Computed values

According to r2SCAN meta-GGA, Tl3GdI6 (C2) has a volume per atom of 48.2 Å³ per atom.

According to r²SCAN+rVV10, 2H-LiNbS2 has a volume per atom of 15.7 Å³ per atom. Experimentally, LiNbS2 (P63/mmc) has a volume of 15.49 Å³/atom (diffraction).

At the GGA-PBEsol level, ZrAu3 (Pmmn) shows a volume per atom of 17.8 Å³ per atom.

At the r²SCAN+U level, CaCo7B16O32 (C2) shows a volume per atom of 8.1 Å³ per atom.

At the r2SCAN meta-GGA level, ScMg15Cu16As16H (Pm) (non-spin-polarized) shows a volume per atom of 16.1 Å³ per atom.

According to r2SCAN meta-GGA, ReP4 (P-1) has a volume per atom of 16.0 Å³ per atom.

At the r2SCAN meta-GGA level, La2WN3 (C2/m) shows a volume per atom of 15.7 Å³ per atom.

At the r2SCAN meta-GGA level, CuAl8 (I4/mmm) shows a volume per atom of 15.3 Å³ per atom.